First-principles data

| compound | symmetry | system | theory | remark | result | experimental value |
|---|---|---|---|---|---|---|
| Sr₄Sb₂O | No. 107 | - | DFT (PBEsol) | without LO-TO splitting | highest-frequency Γ mode without LO–TO splitting 299 cm-1 | - |
| Mn2Sn | P-62m | - | SCAN+rVV10 | - | density of states N(E) averaged over approximately E_F ± 0.2 eV 0.646 states/eV per atom; spin polarization near the Fermi level -49.54 %; highest spin moment of any atom 3.520 μB | - |
| Ge4H8N2S2 | C2/c | - | rVV10 | without LO-TO splitting | highest-frequency Γ mode without LO–TO splitting 2076 cm-1 | - |
| KP6 | Pm-3m | - | r2SCAN meta-GGA | - | ΔH_f 0.5 eV/atom | - |
| SnSrS₂ | No. 38 | - | r²SCAN+rVV10 | - | ΔH_f -1.5 eV/atom | - |
| GaIn₂S | No. 63 | -2% isotropic strain within the (010) plane | HSE06 hybrid DFT | - | cell volume per atom 22 A^3/atom | - |
| TaNb3Co4P4 | Pm | at 3 GPa | DFT (PBEsol) | - | density of states N(E) averaged over approximately E_F ± 0.4 eV 0.692 states/eV per atom | - |
| Mg₄SSe₂Te | No. 121 | - | AM05 | - | ΔH_f -1.1 eV/atom | - |
| Zn2AlO4 | I4/mmm | - | r2SCAN meta-GGA | - | ΔH_f -1.7 eV/atom | - |
| Fe₃Pb₄O₈I | No. 123 | under 3 GPa | r2SCAN meta-GGA | - | density of states N(E) averaged over approximately E_F ± 0.4 eV 0.175 states/eV per atom; spin polarization near the Fermi level -64.99 %; highest spin moment of any atom 4.081 μB | - |
| Au₂U | No. 191 | - | PET-OMat-S (machine-learned potential) | not the ground state | cell volume per atom 21 A^3/atom | volume 20.31 Å³/atom (diffraction) |
| GaNaTe₂ | No. 115 | +0.5% isotropic strain within the (001) plane | HSE06 hybrid DFT | - | theoretical lowest direct band-gap energy E_dir 1.191 eV; median optical transition energy 5.328 eV; strain energy 0.212 meV/atom; ⟨σ_∥⟩ (tension positive) 0.251 GPa | - |